Hf2NiCu (Amm2), (010) biaxial strain, ε = +1.6% by PET-OMat-S (machine-learned potential) -> mean atomic volume 16.8 Å3/atom
HfMoNi (Imma), -1% biaxial strain in the (001) plane by SevenNet-0 (machine-learned potential) -> mean atomic volume 16.0 Å3/atom
Sc2PtLi (Fm-3m) by PET-OMAD-S (machine-learned potential) -> mean atomic volume 17.3 Å3/atom
α-quartz germanium dioxide by SevenNet-0+D3(BJ) (machine-learned potential) -> mean atomic volume 13.6 Å3/atom [experiment: volume 13.53 Å³/atom (diffraction)]